Simulation summary

Mo15Ta [Pm-3m]; PET-OMAD-S (machine-learned potential); G_H 91.09 GPa; Young's modulus E in the Hill approximation 244.1 GPa; C11 418.7 GPa; C12 171.2 GPa; C44 74.06 GPa; Poisson's ratio ν_H in the Hill approximation 0.340
AlPd9Sn2 [P4/mmm]; N12; heat of formation -0.60 eV atom⁻¹
H4Pb2CuO4Cl2 [P4mm]; SCAN; magnetic moment per atom 0.08 μB/atom
C10H6B2F4N4 [C2/m]; evGW0@r2SCAN; calculated E_g^dir 7.089 eV
Ir7Sb [Fm-3m]; DFT (PBEsol); electronic density of states near the Fermi level (within about 0.4 eV) 0.744 states/eV per atom; G_H 179.4 GPa; Young's modulus E in the Hill approximation 456.8 GPa; C11 518.3 GPa; C12 243.5 GPa; C44 212.8 GPa
Al2FeMnPt2Ti2 [P-4m2]; DFT-LDA; heat of formation -0.74 eV atom⁻¹
TaRu3 [Pm-3m]; DFT (r2SCAN); electronic density of states near the Fermi level (within about 0.2 eV) 1.049 states/eV per atom; ⟨v_F⟩ 5.102 10⁵ m/s; G_H 137.3 GPa; Young's modulus E in the Hill approximation 357.3 GPa; C11 416.6 GPa; C12 239.8 GPa
Ge4SeTe3 [Pm]; hybrid DFT (HSE06); average volume per atom 26.6 Å3/atom
CdO4Zn [P21/c]; SevenNet-l3i5 (machine-learned potential); B_0 117 GPa
orthorhombic Al2O12W3; GW (G0W0@r2SCAN); calculated E_g^dir 7.593 eV
CdO [Fm-3m], +1% (110) biaxial strain; WC; average volume per atom 12.9 Å3/atom; vs experiment: unstrained CdO (Fm-3m): volume 12.94 Å³/atom (diffraction)
PdPtSb4 [P4/mmm]; PET-OMat-S (machine-learned potential); B_0 101 GPa
fluorite-type NiSi2; DFT (PBEsol); B_0 159 GPa
TiWMoCo [Imm2], on the lattice of TiNbMoCo; DFT-LDA; magnetic moment per atom 0.05 μB/atom
Mg3Pd12W [P4/mmm], at 6 gigapascals; DFT (r2SCAN); average volume per atom 14.6 Å3/atom
B4GaP5 [R3m]; hybrid DFT (HSE06) (remark: doubtful: it includes the strain energy of another functional's geometry); heat of formation -0.31 eV atom⁻¹
As2Sc3Se [P-3m1]; DFT (PBEsol); average volume per atom 19.8 Å3/atom
FeZr2Ga2 [P4/mbm], on the lattice of FeTi2Ga2; PBEsol+DMFT; largest screened d-shell local moment in the paramagnetic phase 0.726 μB; largest instantaneous d-shell moment m_inst 1.924 μB; quasiparticle mass enhancement 1/Z 1.787
Al7Co2Cu2Ni3 [Amm2], -1% (010) biaxial strain; MACE-MPA-0 (machine-learned potential); strain energy per atom 2.573 meV per atom; average in-plane normal stress (+ tensile, − compressive) -3.486 GPa
O12ReU3 [Im-3m]; PBEsol+U; average volume per atom 16.7 Å3/atom
Sb3Se4 [P63/m]; DFT (r2SCAN); a-axis lattice constant 10.81 angstrom; unit cell dimension c 3.934 angstrom; calculated density 5.679 g/cm3; mean distance to the closest neighbouring atom 2.809 angstrom
LiNaSSe3V2 [C2/m], +1.5% (001) biaxial strain; MACE-MPA-0 (machine-learned potential); average volume per atom 19.0 Å3/atom
MnPt6Zn5 [Immm]; DFT (PBEsol) (remark: not the ground state); B_0 203 GPa
HfIr [P4/mmm]; DFT (r2SCAN); electronic density of states near the Fermi level (within about 0.2 eV) 0.686 states/eV per atom; ⟨v_F⟩ 5.234 10⁵ m/s; G_H 72.13 GPa; Young's modulus E in the Hill approximation 195.4 GPa; C11 320.3 GPa; C12 146.1 GPa